Electronic dielectric constant: theory against experiment

### rock-salt NaI
| source | value | notes |
|---|---|---|
| expt. | 2.93 | - |
| DFT (LDA) | 3.632 | calculated |
| PBE0 | 3.13 | calculated |
| DFT-r2SCAN | 3.16 | calculated |

### tetragonal AgGaS2
| source | value | notes |
|---|---|---|
| expt. | 5.7 | chalcopyrite |
| DFT-PBE | 7.28 | calculated |
| DFT (LDA) | 7.81 | calculated |
| DFT-HSE06 | 5.73 | calculated |

### tetragonal TlSe (I4/mcm)
| source | value | notes |
|---|---|---|
| expt. | 12 | - |
| r2SCAN and r2SCAN+rVV10 | 10.7 | calculated |
| r2SCAN+rVV10 shifted to the HSE06 gap | 10.9 | calculated |
| DFT-r2SCAN | 10.72 | calculated |

### scheelite-type PbWO4 (I41/a)
| source | value | notes |
|---|---|---|
| expt. | 4.3 | single crystal, in the basal plane, 293 K, infrared reflectivity oscillator fit |
| DFT (LDA) | 5.28 | calculated |
| DFT-r2SCAN | 4.57 | calculated |
| DFT-HSE06 | 4.25 | calculated |

### pyrochlore Dy2Ti2O7
| source | value | notes |
|---|---|---|
| expt. | 5 | parameter of oscillator fit to infrared reflectivity |
| DFT-r2SCAN | 5.42 | calculated |
| r2SCAN0 | 4.67 | calculated |
| DFT-HSE06 | 4.9 | calculated |

### α-GeTe (R3m)
| source | value | notes |
|---|---|---|
| expt. | 36 | 295 K |
| expt. | 35 | 2e+20 carriers per cm³, p-type |
| expt. | 37 | crystalline, degenerate p-type |
| DFT-r2SCAN | 37.4 | calculated |
| DFT-HSE06 | 31.9 | calculated |
| r2SCAN with independent particles and optB86b-vdW's gap | 40.12 | calculated |

### rutile GeO2
| source | value | notes |
|---|---|---|
| expt. | 4.4 | along c |
| expt. | 4.1 | in the basal plane |
| DFT (LDA) | 4.302 | calculated |
| DFT-PBE | 4.36 | calculated |
| DFT-r2SCAN | 4.01 | calculated |

### TlI (Cmcm)
| source | value | notes |
|---|---|---|
| expt. | 7.7 | square of refractive index, labelled sodium D line |
| r2SCAN shifted to the HSE06 gap + spin-orbit coupling | 6.94 | calculated |
| DFT-r2SCAN | 5.94 | calculated |
| r2SCAN+rVV10 shifted to the HSE06 gap | 6.5 | calculated |

### cubic Tb2O3
| source | value | notes |
|---|---|---|
| expt. | 4.5 | cubic C-type |
| DFT-r2SCAN | 3.83 | calculated |
| DFT-HSE06 | 3.62 | calculated |

### CaWO4 (I41/a)
| source | value | notes |
|---|---|---|
| expt. | 3.4 | in the basal plane |
| expt. | 3.5 | single crystal, along c |
| expt. | 3.65 | scheelite, in the basal plane |
| DFT-PBEsol | 3.929 | calculated |
| DFT-PBE | 3.758 | calculated |
| DFT-r2SCAN | 3.605 | calculated |

### alpha-CsCl (Pm-3m)
| source | value | notes |
|---|---|---|
| expt. | 2.6 | CsCl type, infrared reflectivity oscillator fit |
| expt. | 2.62 | optical frequencies |
| DFT-r2SCAN | 2.72 | calculated |
| DFT-HSE06 | 2.63 | calculated |
| DFT-PBE | 2.74 | calculated |

### Sb2S3 (Pnma)
| source | value | notes |
|---|---|---|
| expt. | 7.2 | in the basal plane, 320 K, infrared reflectance |
| expt. | 9.5 | along c, 320 K, infrared reflectance |
| r2SCAN with independent particles and HSE06's gap | 12.74 | calculated |